Calculated properties

When RuSe₂ (Pnnm) is calculated with HSE06, the calculated bandgap energy is 1.36 eV. As measured, RuSe2 (Pa-3) has a band gap of 0.9 eV.

We ran PBE on ScInGa₂O₆ (P3̄m1) and found that its electron band mass is 0.30 mₑ.

We ran PET-MAD-S 1.6+D3(BJ) (machine-learned potential) on Bi₂Te₃ (R3̄m) and found that its volume is 35.0 Å^3/atom. In experiments on it, the volume is 33.95 Å³/atom (diffraction).

We ran PW91 on In₂AlP₂As (P3m1) and found that its calculated lowest direct bandgap is 0.790 eV.

When a thin film exposing the (112̄0) face of NaCrSe₂ (around 8 Å in thickness, indices relative to the ordered structure's axes, outermost Na exchanged for Ag) is calculated with HSE06, the magnetization M is 0.75 μB per atom.

We ran PBEsol on the neutral F self-interstitial (Fᵢ) in rutile ZnF₂ (24-atom supercell) and found that its maximum change in position of a host atom is 0.928 Å.

We ran rev-vdW-DF2 on MoSeTe (P6₃mc) and found that its calculated bandgap energy is 0.66 eV.

We ran LDA on hexagonal Na₃Bi (P6₃/mmc) (remark: doubtful: it includes the strain energy of another functional's geometry) and found that its formation energy per atom is -0.32 eV atom⁻¹. In the lab, it shows a formation enthalpy of -190.5 kJ/mol.